Computed values

| Crystal | Symmetry | Case | Theory | Remark | Result | observed |
|---|---|---|---|---|---|---|
| tetragonal Cd3 Sn1 Te4 | P4/mmm, tetragonal | - | PET-OMAD-S (machine-learned potential) | without LO-TO splitting | top optical phonon 127 cm⁻¹ | - |
| fluorite calcium fluoride | - | -2.4% biaxial strain in the (001) plane | HSE06@PBE | - | computed smallest direct gap 9.882 eV | unstrained CaF2 (Fm-3m): smallest direct gap = 12.1 eV (far-UV reflectance) |
| LaAlTa2O8 | P2 | - | r2SCAN | - | computed smallest direct gap 4.205 eV | - |
| rutile titanium dioxide | P42/mnm, tetragonal | - | HSEsol | - | computed band gap 3.27 eV | band gap = 3.1 eV (rutile, nominal reported gap) |
| YInAl2O6 | R32 | - | MACE-MPA-0 (machine-learned potential) | without LO-TO splitting | top optical phonon 708 cm⁻¹ | - |
| trigonal O9 Se1 Te2 | P-3m1, trigonal | at 16 GPa | PBE | doubtful | volume 12.3 Å³ per atom | - |
| PrCu3C2 | P6/mmm | - | PET-OMat-S (machine-learned potential) | - | elastic constant C44 21.18 GPa | - |
| orthorhombic Co1 Hf1 Ni1 Si2 | F222, orthorhombic | I-4m2 order | PBEsol | - | net moment 0.15 μB per atom | - |
| monoclinic Re1 Se4 Sn1 | P2/m, monoclinic | - | LDA (VWN) | doubtful | net moment 0.07 μB per atom | - |
| orthorhombic Al1 B2 Re2 | Cmmm, orthorhombic | - | PBEsol | - | elastic Debye temperature 482.1 K | - |
| LiSbS2 | Pmmm | at 8 GPa | PBE | - | density of states within about 0.2 eV of the Fermi level 0.325 states/eV per atom; mean Fermi velocity 5.462 10⁵ m/s | - |
| orthorhombic Al3 B5 N8 | Amm2, orthorhombic | at 4 GPa | r2SCAN+D3(BJ) | - | lattice constant a 2.640 Å; lattice constant b 12.56 Å; lattice constant c 9.527 Å; density 2.597 g/cm³; mean distance to the nearest neighbour 1.504 Å; shortest distance from B to its first shell of neighbours 1.419 Å | - |
| triclinic Bi1 Li1 O12 V4 | P-1, triclinic | at 5 GPa | LAK | - | hole mass (harmonic mean over directions) 0.942 m_e | - |
| indium monosulfide | - | free-standing 2D crystal, -1.5% biaxial strain in its plane | MS2 | - | computed smallest direct gap 2.691 eV | - |
| Zr2Mo3C3Sn2 | P3m1 | - | PET-MAD-S 1.6 (machine-learned potential) | doubtful: it includes the strain energy of another functional's geometry | energy of formation 0.49 eV per atom | - |
| triclinic ordered HgS0.5Se0.25Te0.25 | P1, triclinic | P1 order with 58% unlike pairs | PBE+D3 | - | computed band gap 0.00 eV | - |
| α-Ta2C | P-3m1 | +1% biaxial strain in the (0001) plane | SevenNet-0 (machine-learned potential) | - | volume 14.2 Å³ per atom | unstrained Ta2C (P-3m1): volume = 13.77 Å³/atom (293 K, diffraction) |
| cubic Ni1 Re1 Sb1 | F-43m, cubic | - | PBEsol | without LO-TO splitting | top optical phonon 212 cm⁻¹ | - |
| hexagonal Co1 Ta1 | P-6m2, hexagonal | - | LDA (VWN) | - | net moment 0.30 μB per atom | - |
| Ni2Al5 | I4/mmm | +1.2% uniaxial strain along [110] | PBEsol | - | volume 13.8 Å³ per atom | - |
| orthorhombic Ir2 Nb1 O8 Ru1 | Cmm2, orthorhombic | +1% biaxial strain in the (001) plane | SevenNet-l3i5 (machine-learned potential) | - | energy relative to the unstrained cell 1.626 meV/atom; mean in-plane stress, positive in tension 2.251 GPa | - |
| In1 Sb1 Te3 | - | free-standing 2D crystal | HSE06 | - | computed band gap 0.81 eV | - |
| monoclinic ordered ZnSe0.4Te0.6 | Cm, monoclinic | - | Stillinger-Weber (force field) | - | shear modulus (Hill average) 29.78 GPa; Young's modulus (Hill average) 78.53 GPa | - |
| Mg4SnZnO6 | P2/m | at 2 GPa | PBEsol | - | mean electron mass 0.52 electron masses | - |